Formula	Symmetry	Case	Functional	Remark	Result	experiment
Co₂Au₃In₃	P3m1, trigonal	ε = +3% along [0001], all other strain components zero	r²SCAN+rVV10	-	electronic density of states near the Fermi level (within about 0.2 eV) 0.507 states/eV per atom; spin polarization around the Fermi energy -22.16 %; largest local magnetic moment (spin contribution) 2.059 μ_B	-
AgCl	P63mc	-	PBEsol	-	atomic volume 25.4 Å³ per atom	AgCl (Fm-3m): volume = 21.33 Å³/atom (diffraction)
AlBN₂	Pmmn, orthorhombic	under 6 GPa	r2SCAN	-	computed minimum vertical band gap 4.124 eV	-
wurtzite InSb	-	(112̄0) in-plane biaxial strain of +1%	revPBE+D3(BJ)	-	atomic volume 35.2 Å³ per atom	unstrained InSb (F-43m): volume = 33.98 Å³/atom (diffraction)
Cd4SeTe3	R3m	+3% biaxial strain in the (10-10) plane	PET-OMat-S (machine-learned potential)	-	atomic volume 35.8 Å³ per atom	-
LuNbO₄	P2₁, monoclinic	-	PBE0@PBE	-	computed minimum vertical band gap 5.664 eV	-
In₇AlAs₈	Pmm2, orthorhombic	(001) in-plane biaxial strain of +4.5%	PBEsol	-	atomic volume 28.5 Å³ per atom	-
CsNiSi₃O₈	C2, monoclinic	-	PBE+U	-	largest local magnetic moment (spin contribution) 2.160 μ_B	-
Cs2HF	R-3m	+2.4% uniaxial strain along [0001]	PBE	-	strain-induced change in total energy 0.903 meV per atom; uniaxial tensile stress (negative in compression) 0.448 GPa	-
hexagonal La₂O₂S	-	(112̄0) in-plane biaxial strain of -1.2%	optB88-vdW	-	atomic volume 19.8 Å³ per atom	unstrained La2O2S (P-3m1): volume = 19.70 Å³/atom (diffraction)
Sc₃Ga₂N₅	C2/m, monoclinic	(001) in-plane biaxial strain of -1.5%	PBEsol	-	hole conductivity effective mass (directional harmonic mean) 0.476 m_0; strain-induced change in total energy 6.838 meV per atom; mean biaxial stress (tension positive) -6.888 GPa	-
Al₃PAsSb	P3m1, trigonal	-	PET-OMat-S (machine-learned potential)	-	polycrystalline shear modulus in the Voigt-Reuss-Hill approximation 34.41 GPa; E_VRH 87.13 GPa; C11 110.4 GPa; C12 36.66 GPa; C13 34.68 GPa; C33 126.4 GPa	-
Sc₃AlN₄	Pm, monoclinic	-	PBE	-	computed band-gap energy 1.05 eV	-
Cu3SbS4	I-43m	-	r2SCAN	-	atomic volume 17.9 Å³ per atom	Cu3SbS4 (I-42m): volume = 19.49 Å³/atom (diffraction)
CdZnSe2	Pmc21	-	PBEsol	-	enthalpy of formation -0.61 eV/atom	-
fcc In	-	-	MACE-MPA-0 (machine-learned potential)	-	polycrystalline shear modulus in the Voigt-Reuss-Hill approximation 3.28 GPa; E_VRH 9.47 GPa; C11 31.07 GPa; C12 28.15 GPa; C44 5.58 GPa; Hill-averaged Poisson ratio 0.446	In (I4/mmm): shear modulus = 3.7 GPa, Poisson's ratio = 0.4498 (293 K); In (face-centred tetragonal, I4/mmm): Young's modulus = 10.8 GPa
InLa	Pm3̄m, cubic	at the lattice parameters of ThLa	r2SCAN	without LO-TO splitting	highest optical phonon frequency at Γ 78 cm-1	-
CdZnGa4O8	F-43m	on the lattice of CdZnAl4O8	PBE0	-	computed minimum vertical band gap 5.064 eV	-
CdZnSn₂O₆	R3, rhombohedral	-	LDA	-	B0 164 GPa	-
Ge₂Bi₂Te₅	Cm, monoclinic	-	r2SCAN	-	smallest first-neighbour distance of bismuth 2.930 Å; longest Bi–neighbour distance in the first coordination sphere 3.431 Å	-
VTi₃Si₈	Pmm2, orthorhombic	-	PET-OMAD-S (machine-learned potential)	-	lowest zone-centre optic mode frequency (negative when imaginary) 114.6 cm-1	-
proustite Ag₃AsS₃	-	(0001) in-plane biaxial strain of -1.2%	PBE	-	hole conductivity effective mass (directional harmonic mean) 0.649 m_0; strain-induced change in total energy 0.603 meV per atom; mean biaxial stress (tension positive) -0.349 GPa	-
Ba₂LaCu₃O₇	Pmmm, orthorhombic	-	CHGNet 0.3.0 (machine-learned potential)	-	atomic volume 14.2 Å³ per atom	-
GaAl₃Te₄	I4̄2m, tetragonal	-	PBEsol	-	computed band-gap energy 0.00 eV	-
BaZnF₄	R3̄m, rhombohedral	under 15 GPa	PBE+D3(BJ)	-	atomic volume 12.5 Å³ per atom	BaZnF4 (Cmc21) at ambient pressure: volume = 14.83 Å³/atom (150 K, diffraction)
TiNb₃Ir₈	P4̄m2, tetragonal	-	optB88-vdW	-	computed band-gap energy 0.00 eV	-
WMoSeTe₂S	P3m1, trigonal	(0001) in-plane biaxial strain of +1.5%	rev-vdW-DF2	-	lattice parameter a 3.434 Å; c-axis length 13.23 Å; density 7.944 g/cm3; average nearest-neighbor distance 2.584 Å; smallest first-neighbour distance of selenium 2.563 Å; longest Se–neighbour distance in the first coordination sphere 2.563 Å	-
Bi₂O₂S	R3m, rhombohedral	-	HSE06@PBE	-	computed band-gap energy 1.77 eV	-
HfZr₃O₈	Pmmm, orthorhombic	-	PBEsol	doubtful: it includes the strain energy of another functional's geometry	ΔE vs. Immm order 0.120 meV per atom	-
GeSiS₂Se₂	C2, monoclinic	-	LDA	-	polycrystalline shear modulus in the Voigt-Reuss-Hill approximation 16.10 GPa; E_VRH 40.06 GPa; Hill-averaged Poisson ratio 0.244; longitudinal sound velocity vl (polycrystalline) 3.517 km/s; polycrystalline shear wave velocity 2.046 km/s	-
HfTi₄N₅	Immm, orthorhombic	under 4 GPa	PBE	-	longest N–neighbour distance in the first coordination sphere 2.196 Å; change in cell volume -1.438 %	-
Mn₅FeSn₂	Amm2, orthorhombic	under 15 GPa	rVV10	-	largest local magnetic moment (spin contribution) 1.549 μ_B	-